First-principles data

LiCdPO4 (I-4, no. 82), (110) plane strained biaxially by +1.6%; GGA-PBE; computed VBM–CBM gap: 3.1 eV
Pt3IrAl4 (R3, no. 146); GGA-PBEsol; D_calc: 12.84 g/cc; average nearest-neighbor distance ⟨dNN⟩: 2.564 Å; length of lattice vector a: 6.883 Å; c lattice constant: 8.375 Å; mean distance d_avg of the 7 nearest atoms from the Ir site: 2.586 Å
InSbSeTe2, sheet, +0.5% biaxial strain in its plane; LAK (remark: doubtful); ionization potential (IP): 5.6 eV
ZrPt3Se8 (P2/m, no. 10), 4 GPa; r2SCAN+rVV10; near-Fermi-level density of states (DOS, window half-width ≈ 0.4 eV): 0.236 states/eV per atom
Li2TaNbO6 (P4/m, no. 83); GW (G₀W₀@PBEsol); computed VBM–CBM gap: 3.2 eV
Nb2Al2CN3 (Cmmm, no. 65); GGA-PBEsol; D_calc: 6.144 g/cc; average nearest-neighbor distance ⟨dNN⟩: 2.112 Å; length of lattice vector a: 6.012 Å; b lattice parameter: 8.807 Å; c lattice constant: 3.000 Å; mean distance d_avg of the 6 nearest atoms from the Al site: 2.150 Å
Cu3Au-type PtNi3; GGA-PBE; magnetic moment per atom: 0.6 Bohr magnetons per atom; vs observed: saturation moment per atom 0.38 μB (Cu3Au type (L1_2), ordered, annealed, ordered; extrapolated to 0 K)
beta-Zr (Im-3m, no. 229), 1 GPa; GGA-PBE; near-Fermi-level density of states (DOS, window half-width ≈ 0.2 eV): 1.786 states/eV per atom; average Fermi velocity: 4.055 10⁵ m/s
ordered PbS0.5Se0.5 (R-3m, no. 166); GGA-PBE; cell volume per atom: 28 Å^3/atom
Zr2CN (P4/mmm), +2.25% uniaxial strain along [100], other dimensions held; DFT-LDA; N(EF): 0.248 states/eV per atom; average Fermi velocity: 7.845 10⁵ m/s
TaCu (P4/mmm, no. 123); PET-OMat-S (machine-learned potential); formation energy from the elements: 0.1 eV atom⁻¹
La2YTaO7 (Cmmm, no. 65); r²SCAN; D_calc: 6.764 g/cc; average nearest-neighbor distance ⟨dNN⟩: 2.151 Å; length of lattice vector a: 7.506 Å; b lattice parameter: 11.02 Å; c lattice constant: 3.917 Å; mean distance d_avg of the 8 nearest atoms from the Y site: 2.512 Å
PbCdSe2 (R3m, no. 160); r²SCAN; orientationally averaged effective hole mass (harmonic average): 0.773 m₀
HgCdSeTe (P4/mmm, no. 123); PET-OMat-S (machine-learned potential); formation energy from the elements: -0.2 eV atom⁻¹
ordered GaP0.5As0.5 (Cm, no. 8); GGA-PBEsol; cell volume per atom: 21 Å^3/atom
LiMnRhO4 (Imma, no. 74), uniaxial strain ε = -2% along [100]; GGA-PBEsol (remark: doubtful: the gap is so narrow that the bands may be inverted); orientationally averaged effective hole mass (harmonic average): 1.296 m₀
wurtzite AlAs (P63mc, no. 186); HSE06@PBE; computed VBM–CBM gap: 2.4 eV; vs observed: AlAs (phase not stated): band gap 2.22 eV (77 K, indirect)
ordered Ba0.25Ca0.75O (C2/m, no. 12); GGA-PBEsol; d_min(Ba–first shell): 2.616 Å; longest Ba bond length in the first coordination shell: 2.643 Å
ScCuCr2S4 (P4/mmm, no. 123); r²SCAN; maximum local spin moment: 1.743 μB
α-LiFeO2-type LiInO2, (001) plane strained biaxially by +2.4%; GGA-PBE (remark: without LO-TO splitting); highest phonon wavenumber at q = 0 (without LO–TO splitting): 488 cm⁻¹
Fe4BiP (P4mm); GGA-PBE; near-Fermi-level density of states (DOS, window half-width ≈ 0.4 eV): 0.979 states/eV per atom; maximum local spin moment: 2.550 μB
tetragonal KNbO3, biaxially strained by +2.25% in the (001) plane, cell otherwise fixed; DFT-LDA; strain energy Es: 17.94 meV per atom; half-trace of the in-plane stress tensor (compression negative): 10.14 GPa
SnGe3Si2N8 (Pm, no. 6); GGA-PBE; CBM effective mass: 0.32 m₀
ordered Mg0.25Hg0.75S (Pm, no. 6); GGA-PBEsol (remark: doubtful: the gap is so narrow that the bands may be inverted); CBM effective mass: 0.04 m₀
Bi2ScAlO6 (R3, no. 146); SevenNet-l3i5 (machine-learned potential); elastic constant C44: 48.72 GPa; Poisson's ratio (Hill): 0.281; isotropic aggregate VP: 4.843 km/s; transverse wave speed cT in a polycrystalline solid: 2.674 km/s; Debye temperature from elastic wave velocities: 380.7 K
InGaPSb (Pmm2, no. 25); GGA-PBE; cell volume per atom: 28 Å^3/atom
YInN2 (R-3m, no. 166); GGA-PBEsol; softest optical mode frequency at q = 0 (negative if unstable): 108.5 cm⁻¹; average high-frequency dielectric constant: 8.826; mean long-wavelength refractive index: 2.971
WMoO5 (I4mm, no. 107), 5 GPa; HSEsol; computed VBM–CBM gap: 0.0 eV
LaLuO3 (P3m1, no. 156); DFT-LDA; cell volume per atom: 14 Å^3/atom
Si3N4 (I-43d, no. 220), using the Ge3N4 cell parameters; HSE06@PBE; computed Eg^dir: 3.864 eV; vs observed: unstrained Si3N4 (Fd-3m): band gap 4.85 eV (powder, soft X-ray emission and absorption)
trigonal Se, (10-10) plane strained biaxially by -3.6%; vdW-DF-cx; cell volume per atom: 24 Å^3/atom; vs observed: unstrained Se (P3121): volume 26.10 Å³/atom (diffraction)
HfWC (P3m1); PET-OMAD-S (machine-learned potential); elastic constant C44: 86.95 GPa; Poisson's ratio (Hill): 0.300; isotropic aggregate VP: 4.879 km/s; transverse wave speed cT in a polycrystalline solid: 2.606 km/s; Debye temperature from elastic wave velocities: 361.7 K